{"formula": "PdPtSbPb", "sg": "P3m1", "xc": "LDA", "calculated E_gap [eV]": 0.00}
{"formula": "Si2CN4", "sg": "Aea2", "case": "(001) biaxial strain, ε = +1%", "xc": "GFN1-xTB (tight binding)", "calculated minimum direct energy gap [eV]": 3.962}
{"formula": "akimotoite (MgSiO3)", "sg": "R-3", "case": "(0001) biaxial strain, ε = +3%", "observed": "unstrained MgSiO3 (R-3): volume 8.75 Å³/atom (diffraction)", "xc": "PET-OMat-S (machine-learned potential)", "cell volume per atom [A^3/atom]": 9.5}
{"formula": "Pb3GeSn2", "sg": "P3m1", "case": "at 2 GPa", "xc": "r²SCAN", "unit-cell edge length a [angstrom]": 4.579, "unit-cell edge length c [angstrom]": 11.45, "density [g cm⁻³]": 7.444, "average nearest-neighbor distance ⟨dNN⟩ [angstrom]": 2.771, "min. Sn–1NN distance [angstrom]": 2.634, "maximum first-shell bond length around tin [angstrom]": 2.869}
{"formula": "ordered NiS0.5Se0.5", "sg": "P-6m2", "case": "at a pressure of 4.5 GPa", "xc": "PBEsol", "relative volume variation [%]": -2.822}
{"formula": "ordered In0.5Al0.5As", "sg": "Pmn2_1", "xc": "SCAN", "reciprocal of the direction-averaged inverse hole effective mass [m_0]": 0.176}
{"formula": "CuInCl4", "sg": "C2/m", "xc": "PBE+D3(BJ)", "conduction-band effective mass [m_0]": 0.55}
{"formula": "B2 MnRh", "xc": "PBEsol", "bulk modulus B [GPa]": 207}
{"formula": "TiMo3N4", "sg": "P-6m2", "xc": "PBEsol", "cell volume per atom [A^3/atom]": 9.7}
{"formula": "antifluorite K2ReCl6", "sg": "Fm-3m", "observed": "ordered moment 2.6 μB (for Re, neutron diffraction)", "xc": "PBE0@PBE", "remark": "not the ground state", "largest on-site spin moment [Bohr magnetons]": 2.202}
{"formula": "CdMnSe2", "sg": "Cm", "case": "(010) biaxial strain, ε = +1.6%", "xc": "LDA", "reciprocal of the direction-averaged inverse hole effective mass [m_0]": 0.961, "largest on-site spin moment [Bohr magnetons]": 4.556}
{"formula": "GeS", "case": "nanosheet", "xc": "WC", "remark": "doubtful", "conduction-band effective mass [m_0]": 0.29}
{"formula": "rock-salt HfN", "sg": "Fm-3m", "case": "at 4.5 GPa", "observed": "HfN (Fm-3m) at ambient pressure: band gap 0 eV (a metal, no gap)", "xc": "TPSS", "calculated E_gap [eV]": 0.00}
{"formula": "TiPtSSe3", "sg": "P3m1", "xc": "PBE+D3(BJ)", "E_form [eV per atom]": -0.79}
{"formula": "Cr2MoO9", "sg": "Cmmm", "xc": "PW91", "density of states within about 0.4 eV of the Fermi energy [states/eV per atom]": 0.331}
{"formula": "Ti2Mo2C3", "sg": "R3m", "case": "(0001) biaxial strain, ε = -1%", "xc": "PBEsol", "density of states within about 0.2 eV of the Fermi energy [states/eV per atom]": 0.520, "energy relative to the unstrained structure [meV per atom]": 3.937, "average of the two in-plane principal stresses (tension taken as positive) [GPa]": -5.679}
{"formula": "ordered In0.5Ga0.5As0.5Sb0.5", "sg": "Cm", "xc": "PBEsol", "cell volume per atom [A^3/atom]": 28.7}
{"formula": "SiC", "sg": "P3m1", "case": "shear strain of +3.38% between the [0001] and [1-100] directions", "observed": "unstrained SiC (3C, F-43m): smallest direct gap 6.0 eV (298 K)", "xc": "GW (G0W0@PBEsol)", "calculated minimum direct energy gap [eV]": 3.700}
{"formula": "KO3Cl", "sg": "R3m", "observed": "KO3Cl (P21/m): band gap 8.0 eV (reflection and photoemission yield spectra)", "xc": "GW (G0W0@PBE)", "calculated E_gap [eV]": 8.51}
{"formula": "ordered InTe0.5Se0.375S0.125", "case": "nanosheet, isotropic in-plane strain of +3%", "xc": "PBE0@PBE", "calculated E_gap [eV]": 2.29}
{"formula": "MgCdPb2O4", "sg": "Pm", "case": "+1.8% shear strain between [001] and [010]", "xc": "PBE", "static k value": 11.5}
{"formula": "ordered AlSe0.625S0.375", "sg": "P3m1", "xc": "PBE+D3(BJ)", "E_form [eV per atom]": -0.74}
{"formula": "SrMgMn2O5", "sg": "Pmmm", "xc": "PBEsol", "remark": "not the ground state", "density of states within about 0.2 eV of the Fermi energy [states/eV per atom]": 0.139, "largest on-site spin moment [Bohr magnetons]": 3.169}
{"formula": "AuGaO3", "sg": "C2/c", "xc": "PBE", "unit-cell edge length a [angstrom]": 4.102, "b-axis lattice constant [angstrom]": 10.59, "unit-cell edge length c [angstrom]": 6.085, "density [g cm⁻³]": 8.207, "average nearest-neighbor distance ⟨dNN⟩ [angstrom]": 1.990, "β angle of the conventional unit cell [°]": 105.5}